Simulation summary

At the r2SCAN level, the (001) surface of Sr2CuO3 in Immm (12.7 Å film) (remark: doubtful) shows a density of states within about 0.2 eV of the Fermi energy of 0.118 states/eV per atom.
According to r2SCAN, ε-titanium monoxide (remark: doubtful) has a density of states within about 0.2 eV of the Fermi energy of 0.098 states/eV per atom.
According to LDA, a (10-10) film of TiCrSb2 (about 14 Å thick) has a magnetic moment per atom of 0.60 μB per atom.
At the PET-OMAD-S (machine-learned potential) level, ScTaPb₂Ge₂ in C2 shows an enthalpy of formation of -0.03 eV atom⁻¹.
According to PBE, the (11-20) surface of In2AlSb2As in P3m1 (4.4 Å film) has an ionization potential (IP) of 4.95 eV.
At the PBEsol level, LiAgTa₂Te₆ in C2/m (remark: without LO-TO splitting) shows an ω_max(Γ) of 446 1/cm.
At the PBEsol level, a (100)-oriented surface of CoPdGe₂ in P2₁ (4.8 Å slab) shows a work function φ of 4.67 eV.
As measured, HgTe (F-43m) has a volume of 33.70 Å³/atom (diffraction). At the r2SCAN level, HgTe in F-43m shows a volume per atom of 35.5 A^3/atom.